Simulation summary

Task: estimate the HSE06+D3(BJ) result for bismuthinite (Bi2S3) (Pnma).
Answer: calculated Eg 1.86 eV
Experimentally, it has a band gap of 1.3 eV (orthorhombic).

Task: estimate the HISS result for YZrO2 (P4/mmm).
Answer: calculated Eg 0.00 eV

Task: estimate the HSEsol result for SnSi3 (Pmmn).
Answer: calculated Eg 0.72 eV

Task: estimate the hybrid DFT (HSE06) result for CsRbLi2Zn2O4 (C222) (-1% uniaxial strain along [001]).
Answer: calculated Eg 4.05 eV

Task: estimate the DFT-PBEsol result for K2SrCdBiSb (I2_12_12_1).
Answer: calculated Eg 0.41 eV

Task: estimate the vdW-DF2 result for HfTiNi2W2 (Imm2).
Answer: calculated Eg 0.00 eV

Q: What does HSEsol+SOC give for BaLaTe2 (R-3m) (+2% biaxial strain in the (0001) plane, other dimensions held)?
A: The calculated Eg is 0.00 eV.

Q: What does DFT (r2SCAN) give for Sr2PdGa3 (P-6m2)?
A: The calculated Eg is 0.00 eV.

Task: estimate the HSEsol result for Au2As (Immm).
Answer: calculated Eg 0.00 eV

Q: What does r²SCAN+rVV10 give for ScMnNi4 (F-43m)?
A: The calculated Eg is 0.00 eV.

Task: estimate the r²SCAN0 result for MgBeZn2Te4 (R3m).
Answer: calculated Eg 3.58 eV

Q: What does hybrid DFT (HSE06) give for Hf6AuSn (Pm-3)?
A: The calculated Eg is 0.00 eV.

Task: estimate the TASK result for Mg2Pb3S4Se (R3m).
Answer: calculated Eg 2.25 eV

Task: estimate the hybrid DFT (HSE06) result for Ru2Pt3Ag (P4/mmm) (on the lattice of Ru2Ni3Ag).
Answer: calculated Eg 0.00 eV

Task: estimate the DFT (LDA) result for Mg2ZnSi (Amm2).
Answer: calculated Eg 0.00 eV

Q: What does mBJ give for Na2TlPO4 (I-42m)?
A: The calculated Eg is 5.36 eV.

Task: estimate the DFT (LDA) result for Sr2CdO3 (P-3m1).
Answer: calculated Eg 2.35 eV

Task: estimate the DFT-PBEsol result for Cd4S2SeTe (R3m) (+0.75% uniaxial strain along [1-100]).
Answer: calculated Eg 0.00 eV

Q: What does HISS+SOC give for SrAuGe3 (I4mm)?
A: The calculated Eg is 0.00 eV.

Task: estimate the DFT (LDA) result for Cu8PdPt (P4/m) (on the lattice of Ir8PdPt).
Answer: calculated Eg 0.00 eV

Task: estimate the hybrid DFT (HSE06) result for W4Se5Te3 (P3m1).
Answer: calculated Eg 0.88 eV

Q: What does DD-r²SCANH give for NaBrF2 (P63/mmc) (-0.5% uniaxial strain along [0001])?
A: The calculated Eg is 5.71 eV.

Q: What does DFT-PBEsol give for bcc In?
A: The calculated Eg is 0.00 eV.
Measurements on In (I4/mmm) find a band gap of 0 eV (a metal, no gap).

Q: What does SCAN+rVV10 give for Ba2Y2O5 (Ima2)?
A: The calculated Eg is 3.01 eV.

Task: estimate the evGW@r²SCAN result for TiPtSi (F-43m).
Answer: calculated Eg 1.46 eV

Task: estimate the hybrid DFT (HSE06) result for BeCd2STe2 (P6_3mc) (on the lattice of BeZn2STe2).
Answer: calculated Eg 1.44 eV

Task: estimate the hybrid DFT (HSE06) result for TiIrZn2 (F-43m).
Answer: calculated Eg 0.00 eV

Q: What does M05-2X give for thortveitite-type Y2Si2O7?
A: The calculated Eg is 9.55 eV.

Task: estimate the HSE12s+SOC result for TaWNb2C4 (Pmm2) (on the lattice of TaWMo2C4).
Answer: calculated Eg 0.00 eV

Q: What does DFT-PBEsol give for Ga3Al2Bi5 (I-4m2)?
A: The calculated Eg is 0.00 eV.

Task: estimate the evGW0@r²SCAN result for θ-Al2O3 (C2/m).
Answer: calculated Eg 7.81 eV
As measured, it has a band gap of 7.4 eV (θ).

Task: estimate the evGW0@r²SCAN result for B3As2Sb (P3m1) (-0.75% biaxial strain in the (10-10) plane).
Answer: calculated Eg 1.24 eV